First-principles data

r2SCAN+D3(BJ)-ATM gives a (010)-oriented surface of K₂HOBr [P2₁/m, #11] (d_slab = 8.4 Å) an IP of 5.25 eV. WC predicts that Ru₂ZnAl₃ [P4/mmm, #123] has an average DOS within approximately ±0.4 eV of the Fermi level of 0.299 states/eV per atom. DFT-r2SCAN gives Mg2Pb4Se5I [P3m1] (far pair) (remark: doubtful: the cells may differ in a second way, such as a distortion that only some of them made, so their differences needn't come from the stated change) a pair association energy (negative favors association) of -0.224 eV. PET-OMAD-S (machine-learned potential) predicts that a (0001)-oriented surface of TiZn₃ [P6₃/mmc, #194] (d_slab = 6.4 Å) has a surface energy σ of 1.58 J/m². DFT-r2SCAN gives a (110)-oriented surface of BiAsSe [Pnma, #62] (d_slab = 3.5 Å) a surface energy σ of 0.29 J/m². PET-MAD-S 1.6 (machine-learned potential) predicts that SrBiCuS₂Se [Cmcm, #63] has a volume per atom of 24.1 Å³/atom. DFT-r2SCAN predicts that substitutional molybdenum on the vanadium site (next to 6 N) in Zr₄V₂C₃N₃ [P3m1, #156] (1 in every 6 substituted) has an average DOS within approximately ±0.4 eV of the Fermi level of 0.338 states/eV per atom, a spin polarization near the Fermi level of 25.40 %, a net spin magnetization integrated over the cell of 2.905 μB and a maximum site-projected spin moment of 1.712 μB. LAK predicts that Al substituting for Sn in NbMoSn4 [I4/mcm] (12.5% Al) has an average DOS within approximately ±0.4 eV of the Fermi level of 0.587 states/eV per atom. r2SCAN+D4 gives substitutional bismuth on the tellurium site in MgZn₃Se₃Te [P3m1, #156] (1 in every 4 substituted) (remark: doubtful: the moment doesn't fit the electron count, so bands are partly filled on this k-mesh) a computed largest spacing between adjacent energy levels near the Fermi level of 0.206 eV and a computed energy gap between occupied and unoccupied states of 0.000 eV. DFT-r2SCAN gives the neutral germanium self-interstitial in La₂Ni₂GeAs [P6̄m2, #187] (24-atom host supercell) an average DOS within approximately ±0.4 eV of the Fermi level of 0.525 states/eV per atom. DFT-PBEsol gives MgS (magnesium sulfide) [P4₂/mnm, #136] a volume per atom of 23.5 Å³/atom. As measured, MgS (Fm-3m) has a volume of 17.61 Å³/atom (diffraction). DFT-PBEsol predicts that a neutral oxygen monovacancy (site 2 of 3) in ScMoO₄F [C2/m, #12] (28-atom host supercell) has a computed largest spacing between adjacent energy levels near the Fermi level of 2.420 eV and a computed energy gap between occupied and unoccupied states of 1.085 eV.